Computed values

TaTiSb [P4/nmm], on the lattice of HfTiSb
functional: r²SCAN
DOS within ~0.2 eV of E_F: 0.656 states/eV per atom
polarization-averaged intraband plasma energy: 4.124 eV
free-carrier plasma energy in the ab plane: 4.690 eV
ω_p ∥ c: 2.651 eV
direction-averaged ρλ: 13.35 10⁻¹⁶ Ω m²
ρλ figure of merit for basal-plane transport: 10.40 10⁻¹⁶ Ω m²

Sr2AlAsO6 [Fm-3m, No. 225], +1% [111] uniaxial strain
functional: r²SCAN
V/N: 11 A^3/atom

BaCaN4 [C2], -3% biaxial strain in the (001) plane, other dimensions held
functional: HSE
remark: doubtful: the k-mesh, or the interpolation on it, may be too coarse; without LO-TO splitting
highest optical phonon frequency at Γ: 1686 cm^-1

SnFBr [P4/nmm]
functional: r²SCAN
computed electronic band gap: 2.2 eV

HfNbRh6 [P4/mmm, No. 123]
functional: HISS+SOC
computed electronic band gap: 0.0 eV

Rh2CuSn [Fm-3m], on the lattice of Rh2CuGe
functional: HSE
DOS within ~0.2 eV of E_F: 0.228 states/eV per atom
average Fermi velocity: 9.037 10⁵ m/s

IrNiSi2 [Pmn21, No. 31]
functional: SCAN
computed electronic band gap: 0.0 eV

CaAg2 [Imma, No. 74]
functional: r²SCAN
maximum first-shell bond length around silver: 3.436 Å

Na3ScO3 [Pm-3m, No. 221]
functional: GGA-PBEsol
remark: doubtful
orientationally averaged effective hole mass (harmonic average): 0.725 m₀

SrIrNiZn [R3m]
functional: HISS+SOC
computed electronic band gap: 0.0 eV

Cd4S3Se [P3m1, No. 156]
functional: r²SCAN
computed smallest valence-to-conduction band gap at the same k-point: 1.228 eV

BaRhGa [P4/nmm, No. 129]
functional: GGA-PBEsol
elastic stiffness coefficient c33: 20.57 GPa
elastic stiffness coefficient c44: 9.59 GPa
Poisson's ratio (Hill): 0.245
longitudinal wave speed c_L in a polycrystal: 2.782 km/s
v_t (polycrystal): 1.618 km/s
Debye temperature from elastic constants: 180.7 K

SnSiO4 [P-421m, No. 113]
functional: G0W0+BSE
refractive index n at 589 nm with electron-hole interaction: 1.860

TlPF6 (thallous hexafluorophosphate) [R-3m, No. 166]
functional: HSE
computed smallest valence-to-conduction band gap at the same k-point: 7.570 eV

MnPtS4 [P-1, No. 2]
functional: rVV10
ρ: 5.568 g/cm^3
mean nearest-neighbour distance: 2.380 Å
lattice parameter along the a axis: 3.514 Å
b: 6.059 Å
c lattice constant: 6.336 Å
mean S-site bond distance (CN = 3): 2.401 Å

SnGeSi [P-3m1], +4.5% biaxial strain in the (0001) plane
functional: PET-OMAD-S (machine-learned potential)
V/N: 27 A^3/atom

9R-ZnS [R3m]
functional: r2SCAN0
computed electronic band gap: 4.5 eV
expt.: ZnS (F-43m): band gap = 3.7 eV (295 K, optical transmission)

Au2AgIn2Sn [P-4m2, No. 115]
functional: r²SCAN
DOS within ~0.2 eV of E_F: 0.334 states/eV per atom

RhPt4Au4 [I4/mmm, No. 139]
functional: HSE
DOS within ~0.4 eV of E_F: 0.681 states/eV per atom
enthalpy of mixing ΔH_mix from the I4/mmm end members Pt5Au4 and Rh5Au4: 8.001 meV per atom

LiGaTe2 (lithium gallium ditelluride) [I4/mcm, No. 140]
functional: HSE
ΔH_f: -0.6 eV atom⁻¹

Al4BAs5 [R3m, No. 160]
functional: PET-OMAD-S (machine-learned potential)
bulk modulus B: 75 GPa

BaLu2Ag3 [P4/mmm, No. 123]
functional: WC
DOS within ~0.2 eV of E_F: 0.627 states/eV per atom

In2P2S2Te5Se [P1, No. 1], [010] axis strained by +1%, remaining dimensions unchanged
functional: GGA-PBEsol
remark: without LO-TO splitting
highest optical phonon frequency at Γ: 505 cm^-1

MgCN2 (magnesium carbodiimide) [R-3m, No. 166], +2% isotropic strain within the (11-20) plane
functional: GGA-PBEsol
softest optical mode frequency at q = 0 (negative if unstable): 234.4 cm^-1
basal-plane (⊥ c) lattice thermal conductivity at T = 300 K: 17.11 W m-1 K-1